According to r2SCAN+rVV10, Pt2BiSb (P-6m2) has a calculated electronic band gap of 0.0 eV.

At the HSE06 level, SrThI6 (P-31c) shows a calculated electronic band gap of 4.1 eV.

According to HSE06, ZnSnP14 (Pnma) has a calculated electronic band gap of 1.9 eV. As measured, ZnSnP14 (Pnma) has a band gap of 1.6 eV.

According to DD-RSH-CAM, α-sodium alanate has a calculated electronic band gap of 7.5 eV.

At the r2SCAN+D4 level, ScRhTe (F-43m) shows a calculated electronic band gap of 0.9 eV.

At the HSE06 level, LaTiSbO6 (P312) shows a calculated electronic band gap of 4.7 eV.

At the r2SCAN+U level, Sr2NiO4 (I4/mmm) shows a calculated electronic band gap of 0.0 eV.

According to vdW-DF-cx, TlBiOF2 (P4/nmm) has a calculated electronic band gap of 2.7 eV.

At the r2SCAN+D4 level, BOF (Pca21) shows a calculated electronic band gap of 10.0 eV.

According to PBE, BaPd (Cmcm) has a calculated electronic band gap of 0.0 eV.

According to GW (G0W0@r2SCAN), MgAl2Se2S2 (R-3m) (start: r²SCAN) has a calculated electronic band gap of 2.6 eV.

According to HSE06, GeOF2 (Cmcm) has a calculated electronic band gap of 5.5 eV.

According to DD-RSH-CAM with spin-orbit coupling, CdZn3Se4 (P-43m) has a calculated electronic band gap of 2.5 eV. Experimentally, CdZn3Se4 (alloy, F-43m) has a band gap of 2.46 eV (film, 15 K, photoluminescence).

According to LDA, Mg2PtAg (Fm-3m) has a calculated electronic band gap of 0.0 eV.

At the HSE06+D3 level, tin disulfide (SnS2) (P4_2/nmc) shows a calculated electronic band gap of 2.1 eV. As measured, SnS2 (P-3m1) has a band gap of 2.28 eV (single crystal, XPS and inverse photoemission).

At the r2SCAN level, ThUSe2 (P4/mmm) shows a calculated electronic band gap of 0.0 eV.

According to an optimally tuned hybrid, β-magnesium pyrovanadate has a calculated electronic band gap of 5.1 eV.

According to r2SCAN+rVV10, NiPo (P63/mmc) has a calculated electronic band gap of 0.0 eV.

According to r2SCAN+rVV10, AcIn3 (Pm-3m) has a calculated electronic band gap of 0.0 eV.

At the HSE06 level, PbGe2O6 (P-31m) shows a calculated electronic band gap of 1.8 eV.

According to HSE06, NaAs4O6Br (P6/mmm) has a calculated electronic band gap of 4.3 eV.

At the r2SCAN level, Ta5Ni6Sn6 (P31) shows a calculated electronic band gap of 0.0 eV.

At the r2SCAN level, tristrontium silicate (Sr3SiO5) (I4/mcm) shows a calculated electronic band gap of 4.7 eV.

According to r2SCAN, Ba2CaPd2 (P4/mbm) has a calculated electronic band gap of 0.0 eV.